First-principles data

Q: What does DFT (LDA) give for As₄BGa₃ (P3m1, no. 156)?
A: The E_f is -0.1 eV/atom.

Q: What does DFT (r2SCAN) give for oxyvanite (O₅V₃)?
A: The average volume per atom is 10 Å³/atom.
Measurements on it find a volume of 10.17 Å³/atom (diffraction).

Task: estimate the HSEsol result for AlIrZr (P6̄2m, no. 189).
Answer: theoretical energy band gap 0.0 eV

Q: What does r2SCAN+D3(BJ) give for BiBrS (P3m1, no. 156)?
A: The average volume per atom is 30 Å³/atom.
Experiment gives BiBrS (Pnma) a volume of 26.00 Å³/atom (diffraction).

Task: estimate the vdW-DF-C09 result for Cd₆SrZn₄ (P6̄m2, no. 187).
Answer: electronic density of states near the Fermi level (within about 0.4 eV) 0.280 states/eV per atom

Q: What does DFT (r2SCAN) give for HfPdCu (I4mm) (-1.5% biaxial strain in the (110) plane)?
A: The electronic density of states near the Fermi level (within about 0.2 eV) is 0.353 states/eV per atom, the Fermi-surface average of v_F is 5.407 10⁵ m/s, the E_strained − E_unstrained is 8.554 meV atom⁻¹ and the average in-plane normal stress (+ tensile, − compressive) is -5.921 GPa.

Task: estimate the DFT (r2SCAN) result for CdPb₄Te₅ (I4/mmm, no. 139).
Answer: average volume per atom 34 Å³/atom

Task: estimate the DFT (LDA) result for ilmenite NiO₃Ti.
Answer: maximum site-projected spin moment 1.489 μB
In the lab, it shows an ordered moment of 2.25 μB (ilmenite, for Ni).